Simulation summary

We ran WC on In [I4/mmm] and found that its volume is 26.3 Å³/atom. Measurements on it find a volume of 25.49 Å³/atom (diffraction). We ran DFT (PBEsol) on Cu₂HgSiTe₄ [Aem2, no. 39] and found that its energy relative to the I-42m order is 22.15 meV/atom. We ran PBE+U on Fe₃O₆Re [P2₁/c, no. 14] and found that its magnetic moment is 1.10 μB/atom. When a 2D sheet of NbO₈W₃ is calculated with DFT (PBEsol), the work function is 6.97 eV. When Rb2KNiF5 [P4/mbm] is calculated with PBE+U, the volume is 19.9 Å³/atom. When Ca₂Co₂O₅ [Pbam, no. 55] is calculated with r2SCAN meta-GGA, the formation energy is -2.08 eV/atom. When CoF₄Mn [Cmmm, no. 65] (+0.8% uniaxial strain along [100]) is calculated with DFT (PBEsol), the longest distance from F to its first shell of neighbours is 2.106 Å and the mean transverse strain is -0.190 %. When tetragonal Ruddlesden-Popper Hf₂O₇Sr₃ [I4/mmm, no. 139] (+2.4% uniaxial strain along [110]) is calculated with DFT (PBE), the calculated smallest direct gap is 3.796 eV. We ran LAK on ordered Hf₀.₇₅Ti₀.₂₅S₀.₇₅Se₁.₂₅ [P3m1, no. 156] (on the lattice of Hf3ZrS3Se5) and found that its calculated smallest direct gap is 0.574 eV. We ran r2SCAN meta-GGA on ordered Cd₀.₅Zn₀.₅Te [P3m1, no. 156] and found that its volume is 31.6 Å³/atom. When ordered ZnS₀.₅Se₀.₅ [P3m1, no. 156] is calculated with HSE06@PBE, the calculated band gap is 2.42 eV. We ran rev-vdW-DF2 on Li4TaBiNb2O12 [R3] (+3% uniaxial strain along [0001], other dimensions held) and found that its hole mass (harmonic mean over directions) is 2.176 m_e. We ran PET-OMat-S (machine-learned potential) on V2NbMoO8 [Cmmm] (+1% biaxial strain in the (100) plane) (remark: doubtful: it relaxed to a cell whose proportions differ from the given one's by over 8%) and found that its energy relative to the unstrained cell is -5.847 meV/atom and its mean in-plane stress, positive in tension is 4.519 GPa. We ran HSE06 hybrid DFT on a 2D sheet of GeSSe (+4% biaxial strain in its plane) (remark: doubtful) and found that its electron affinity is 5.98 eV. We ran DFT (PBEsol) on hcp Sc [P63/mmc] (at 3 GPa) and found that its lowest optical phonon at the zone centre (negative if imaginary) is 140.4 cm⁻¹. When ordered Mg₀.₅Zn₀.₅O [P3m1, no. 156] (-2.4% biaxial strain in the (0001) plane) is calculated with DFT (PBEsol), the lattice constant a is 3.153 Å, the lattice constant c is 16.06 Å, the density is 4.385 g/cm³, the mean distance to the nearest neighbour is 1.954 Å, the shortest distance from Zn to its first shell of neighbours is 1.958 Å and the longest distance from Zn to its first shell of neighbours is 1.965 Å.